First-principles data

Task: estimate the DFT (LDA) result for a (110) film of BPC2 (about 11 Å thick ({112} on the underlying tetragonal axes)).
Answer: ionization potential 5.22 eV

Task: estimate the DFT-PBEsol result for the neutral point defect $\mathrm{Ti_{i}}$ in Ti$_3$Mo$_3$C$_2$P$_4$ in P$\bar{3}$m1, trigonal (48-atom cell, from the pure elements).
Answer: defect formation energy 2.96 eV

Task: estimate the DFT-r2SCAN result for titanium orthosilicate in I$\bar{4}$m2, tetragonal (remark: doubtful: it includes the strain energy of another functional's geometry).
Answer: energy of mixing from TiO2 and SiO2 in the I41/amd structure 50.64 meV/atom

Q: What does DFT-PBEsol give for the (110) facet of Pt2Mo-type VNi$_2$ in Immm, orthorhombic (4.1 Å film)?
A: The mean distance to the nearest neighbour is 2.324 Å, the distance between the film's outermost nuclei is 1.963 Å and the shortest distance between two atoms is 2.324 Å.

Task: estimate the DFT-r2SCAN result for Bi2Sb2STe5 in Cm (remark: doubtful: it includes the strain energy of another functional's geometry).
Answer: energy of formation -0.18 eV per atom

Q: What does DFT (LDA) give for the (001) facet of PtNiSiGe in P2$_1$, monoclinic (14.1 Å film)?
A: The density of states within about 0.2 eV of the Fermi level is 0.351 states/eV per atom.

Q: What does DFT-r2SCAN give for cubic strontium titanate in Pm$\bar{3}$m, cubic?
A: The volume is 12.0 Å³ per atom.
Measurements on SrTiO3 (Pm-3m) find a volume of 11.91 Å³/atom (diffraction).

Task: estimate the DFT-PBEsol result for the neutral point defect $\mathrm{Sc_{Rh}}$ in perovskite-type ScRh$_3$B (40-atom cell).
Answer: density of states within about 0.4 eV of the Fermi level 0.405 states/eV per atom

Task: estimate the revPBE+D3(BJ) result for the point defect $\mathrm{Ba_{K}}$ in buetschliite (K$_2$CaC$_2$O$_6$) (1 in 8) (remark: doubtful).
Answer: net spin moment of the cell 0.249 μB and largest spin moment on one atom 0.020 μB

Q: What does MEAM (force field) give for the (11-20) surface of CoCu in P-6m2 (6.1 Å film)?
A: The surface energy is 1.70 J/m².

Task: estimate the DFT (LDA) result for an ultrathin sheet of In$_2$SeS in R3m, rhombohedral (3 layers) (remark: doubtful).
Answer: electron affinity 5.08 eV

Task: estimate the DFT-r2SCAN result for Cs$_2$LiGaH$_4$F$_2$ in C2/m, monoclinic.
Answer: static permittivity 8.2

Q: What does DFT-PBE give for the (010) surface of HfRuTiN3 in Imm2 (8.3 Å film)?
A: The electron affinity is 3.51 eV.

Q: What does DFT-PBE give for the (001) facet of fcc titanium (10.3 Å film)?
A: The work function is 3.98 eV.
In the lab, Ti (P63/mmc) shows a work function of 4.33 eV.

Task: estimate the DFT-PBEsol result for the neutral point defect $\mathrm{Va_{Ta}}$ in TaNbCo$_4$ in F$\bar{4}$3m, cubic (24-atom cell).
Answer: density of states within about 0.4 eV of the Fermi level 1.399 states/eV per atom and largest spin moment on one atom 0.004 μB

Q: What does RPBE give for Mg$_3$SiGe$_2$N$_6$ in P31m, trigonal?
A: The volume is 12.2 Å³ per atom.